DFT results

* TiFePt2 (I4/mmm): r2SCAN-L average volume per atom 14.6 Å³/atom
* Hf6C2B (No. 162), ordered P-31m structure with 33% unlike-atom pairs: SevenNet-0 (machine-learned potential) average volume per atom 16.9 Å³/atom
* In3Al3P5Sb (No. 156), (10-10) biaxial strain, ε = +1.5%: MACE-MPA-0 (machine-learned potential) average volume per atom 25.1 Å³/atom
* cubic antiperovskite Ca3SiO: vdW-DF-C09 average volume per atom 20.3 Å³/atom; vs lab value: Ca3SiO (Pnma): volume 20.98 Å³/atom (diffraction)
* NbIr (No. 51): GGA-PBEsol average volume per atom 15.5 Å³/atom; vs lab value: NbIr (P4/mmm): volume 15.66 Å³/atom (diffraction)
* Sr2CdBi2 (Cmc21): r²SCAN average volume per atom 35.7 Å³/atom
* TiNi5 (No. 65), (001) biaxial strain, ε = -1.5%: SevenNet-l3i5 (machine-learned potential) average volume per atom 11.3 Å³/atom
* Sc3Y2Ga2N7 (No. 160): MACE-MPA-0 (machine-learned potential) average volume per atom 11.9 Å³/atom
* SrCu2SiSe4 (No. 23): MACE-MPA-0 (machine-learned potential) average volume per atom 23.5 Å³/atom
* CsSnPBr6 (No. 149): r²SCAN average volume per atom 40.7 Å³/atom
* C4H20Cl6Ir2O6 (No. 2), +1.5% uniaxial deformation along [100]: HSE06+D3 average volume per atom 11.2 Å³/atom
* Rh7Ag (No. 225), (001) biaxial strain, ε = +2.4%: vdW-DF3-opt2 average volume per atom 14.5 Å³/atom
* In2BiTe (No. 166): MACE-MPA-0 (machine-learned potential) average volume per atom 31.0 Å³/atom
* SiH8 (No. 119), P = 2 GPa: HSE06+D3 average volume per atom 8.9 Å³/atom
* W2SeTe3 (No. 6), (001) biaxial strain, ε = +2.25%: rev-vdW-DF2 average volume per atom 25.6 Å³/atom
* Ta2NbMo5 (I4/mmm): HSE average volume per atom 16.2 Å³/atom
* Ga7P2As3Sb2 (Cm), at 2 GPa: r²SCAN average volume per atom 23.0 Å³/atom
* SeO2Br2 (No. 123): PET-MAD-S 1.6 (machine-learned potential) average volume per atom 21.7 Å³/atom
* Ti3NbNi2 (No. 123): GGA-PBEsol average volume per atom 14.3 Å³/atom
* Mo2Re2S3Te5 (No. 156), P = 1.5 GPa: rVV10 average volume per atom 22.5 Å³/atom
* CrPTe3 (No. 12): rev-vdW-DF2 average volume per atom 27.0 Å³/atom
* AuAl2S3I (Cm): DFT-LDA average volume per atom 22.7 Å³/atom
* NpTe (Fm-3m): GGA-PBEsol average volume per atom 28.4 Å³/atom
* Zn7PbSe7Te (P3m1): HSE average volume per atom 25.5 Å³/atom